Experimentally, Na (Im-3m) has a volume of 39.49 Å³/atom (293 K, diffraction). EAM (force field) predicts that Na (space group Im-3m) has a cell volume per atom of 39.5 Å^3/atom.